DFT results

1. ordered GaAs₀.₂Sb₀.₈ (Cm): GGA-PBEsol (remark: without LO-TO splitting) highest zone-center phonon frequency 244 cm⁻¹
2. dithallium selenide (P3̄m1): GGA-PBEsol calculated band gap 0.00 eV
3. barium iridium oxide (Ba₂IrO₄) (I4/mmm), -1% [110] uniaxial strain: TM density of states within about 0.2 eV of the Fermi level 0.535 states/eV per atom, energy relative to the unstrained cell 0.896 meV/atom, uniaxial stress, positive in tension -1.699 GPa
4. manganese(IV) oxide (Pnnm), under 4.5 GPa: GGA-PBEsol volume 8.9 Å³ per atom [measured: MnO2 (P42/mnm) at ambient pressure: volume 9.26 Å³/atom (diffraction)]
5. Ti2InN (R-3m), on the lattice of Hf2InN: r²SCAN mean distance to the nearest neighbour 2.407 Å, mean distance from the Ti site to its 3 nearest neighbours 2.134 Å
6. Pt-Cd-Cu compound Pt₂CdCu (P4/mmm): r²SCAN+D3(BJ)-ATM+SOC formation energy -0.24 eV per atom
7. ordered Cd₀.₅Hg₀.₂₅Zn₀.₂₅Se₀.₇₅S₀.₂₅ (Pmm2), under biaxial strain of -2.4% in the (001) plane: r²SCAN energy relative to the unstrained cell 5.033 meV/atom, mean in-plane stress, positive in tension -1.306 GPa
8. BaCaOSe (P6₃mc): GGA-PBEsol static dielectric constant 10.4